DFT results

Q: What does DFT-HSE06 give for Al4 Co1 Mg1 O8 (space group No. 216)?
A: The maximum spin magnetic moment on a single atom is 2.592 μB, the ν_VRH is 0.284, the longitudinal wave velocity of the polycrystalline aggregate is 9.299 km/s, the aggregate shear-wave velocity V_S is 5.106 km/s and the elastic-constant Debye temperature T_D is 801.8 K.

Q: What does WC give for Ba1 I4 V1 (space group No. 10) (spins up-up-down)?
A: The maximum spin magnetic moment on a single atom is 2.598 μB and the energy relative to the ferromagnetically initialized solution is -0.907 meV per V atom.

Q: What does PBEsol0 give for trigonal K3ErV2O8?
A: The maximum spin magnetic moment on a single atom is 2.965 μB.

Task: estimate the DFT-r2SCAN result for Cr1 O6 Sn2 (space group No. 136).
Answer: maximum spin magnetic moment on a single atom 2.084 μB and median optical transition energy E_med 4.841 eV

Q: What does DFT-PBEsol give for Cs2 Cu1 F6 Rb1 (space group No. 225)?
A: The maximum spin magnetic moment on a single atom is 1.086 μB.

In the lab, unstrained NaNiO2 (monoclinic Jahn-Teller distorted layered structure, C2/m) shows an ordered moment of 1 μB (powder, for Ni, neutron diffraction).
Task: estimate the DFT-r2SCAN result for monoclinic NaNiO2 (+0.75% biaxial strain in the (001) plane).
Answer: maximum spin magnetic moment on a single atom 0.854 μB, strain-induced change in total energy 0.950 meV/atom and mean in-plane stress σ_∥ (positive = tensile) 2.230 GPa

Task: estimate the r2SCAN-L result for Sr3IrO6 (space group Fm-3m) (on the lattice of Ba3IrO6).
Answer: maximum spin magnetic moment on a single atom 1.538 μB

As measured, NiTiO3 (R-3) has an ordered moment of 2.25 μB (ilmenite, for Ni).
Task: estimate the PBEsol0 result for ilmenite-type NiTiO3 (remark: not the ground state).
Answer: maximum spin magnetic moment on a single atom 1.703 μB

Task: estimate the optB88-vdW result for F6 Sr1 V1 (space group No. 166) (spins alternating (10-11) planes).
Answer: maximum spin magnetic moment on a single atom 0.904 μB

Task: estimate the r2SCAN+D3(BJ) result for S6 Ti1 V1 Zr1 (space group No. 8) (on the lattice of ZrTiVSe6).
Answer: maximum spin magnetic moment on a single atom 1.091 μB

Measurements on Al1 Cr2 (β, I4/mmm) find an ordered moment of 0.92 μB (for Cr, low-temperature limit).
Task: estimate the WC result for Al1 Cr2 (space group No. 164) (spins parallel).
Answer: maximum spin magnetic moment on a single atom 0.000 μB

Q: What does DFT-HSE06 give for Ca6 Fe2 O1 (space group No. 225)?
A: The maximum spin magnetic moment on a single atom is 3.216 μB.

Measurements on unstrained CuMnO2 (triclinic, magnetically ordered, P-1) find an ordered moment of 3.05 μB (powder, for Mn, earlier neutron diffraction).
Task: estimate the PBEsol+U result for CuMnO2 (space group P-1) (+1% uniaxial strain along [100], other dimensions held).
Answer: maximum spin magnetic moment on a single atom 3.818 μB

Task: estimate the DFT-r2SCAN result for Ag1 Br6 K2 Mn1 (space group No. 12) (spins alternating (001) planes).
Answer: maximum spin magnetic moment on a single atom 4.059 μB and energy difference ΔE with respect to the ferromagnetically initialised state 55.64 meV per Mn atom

Q: What does DFT-r2SCAN give for CrAl (space group Fd-3m) (+3% biaxial strain in the (110) plane)?
A: The maximum spin magnetic moment on a single atom is 3.027 μB, the element-resolved orbital moment for the most magnetic element is -0.013 μB, the strain-induced change in total energy is 18.97 meV/atom and the mean in-plane stress σ_∥ (positive = tensile) is 6.866 GPa.

Q: What does rVV10 give for Br12 Os1 S2 (space group No. 12)?
A: The maximum spin magnetic moment on a single atom is 1.217 μB.